Computed values

Compound, Symmetry, Case, observed, Functional, Remark, Result
A-lanthana, -, "under biaxial strain of -4.5% in the (11-20) plane, other dimensions fixed", unstrained La2O3 (P-3m1): band gap 5.4 eV, hybrid DFT (HSE06), -, calculated band gap 5.3 eV
Cu2CoNi9O16, P-4m2, -, -, PBE+U, -, average volume per atom 10 A^3/atom
F4FeO2V, P3_1, -, -, PBE+U, -, cell length a 5.321 Å; unit-cell edge length c 13.27 Å
Sc-Tl-Bi compound Sc2TlBi3, P-6m2, -, -, r²SCAN+rVV10, -, electronic DOS in a window of about ±0.2 eV centered on the Fermi energy 0.667 states/eV per atom
Co3Ge2Hf3Si, P-6, -, -, MACE-MPA-0 (machine-learned potential), without LO-TO splitting, top zone-centre optical mode 375 cm-1
ZnSi2O5, Cmcm, -, -, DFT (PBEsol), -, ΔHf -2.3 eV/atom
wurtzite copper(I) chloride, -, -, volume 21.25 Å³/atom (diffraction), DFT (PBEsol), -, average volume per atom 19 A^3/atom
ordered Hf0.5Ti0.5Si, Pmn2_1, -, -, DFT (PBEsol), -, calculated band gap 0.0 eV
gadolinium cuprate, I4/mmm, -, "a = 3.89, c = 11.8 Å (diffraction)", DFT (PBEsol), -, crystal density 8.371 g/cm^3; ⟨dNN⟩ 2.118 Å; cell length a 3.858 Å; unit-cell edge length c 11.78 Å; mean distance d_avg of the 4 nearest atoms from the Gd site 2.260 Å
beta-cobalt aluminide, -, -, -, DFT (r2SCAN), without LO-TO splitting, top zone-centre optical mode 351 cm-1
ordered CdS0.5Se0.5, P3m1, 10 GPa, -, DFT (PBE), -, electronic DOS in a window of about ±0.4 eV centered on the Fermi energy 0.126 states/eV per atom
cobalt nickel silicide CoNi3Si8, C2/m, "under biaxial strain of +2% in the (100) plane, other dimensions fixed", -, vdW-DF-C09, -, electronic DOS in a window of about ±0.4 eV centered on the Fermi energy 0.233 states/eV per atom; E_strain 11.39 meV/atom; mean biaxial stress (tension positive) 6.591 GPa
Al2MgO6Si, P-3m1, -, -, PBE+D3(BJ), -, electron effective mass m* 0.47 m0
thortveitite-type scandium disilicate, -, -, -, DFT (r2SCAN), -, min. optical phonon freq. at Γ (imag. as negative) 139.3 cm-1
ordered PbSe0.5Te0.5, R-3m, biaxially strained by +0.5% in the (0001) plane, -, DFT (PBE), -, strain perpendicular to the (0001) plane -0.504 %
MnAs, F-43m, -, "MnAs (NiAs type, P63/mmc): ordered moment 3.5 μB (powder, for Mn, 130 K, magnetic form factor extrapolated to zero scattering vector, neutron diffraction)", DFT-LDA, -, electronic DOS in a window of about ±0.2 eV centered on the Fermi energy 1.183 states/eV per atom; avg. Fermi velocity vF 3.353 10⁵ m/s; spin polarisation in the vicinity of the Fermi level -31.13 %; largest local spin magnetic moment μ_spin 2.509 μB; energy difference ΔE with respect to the Pnma phase 743.0 meV/atom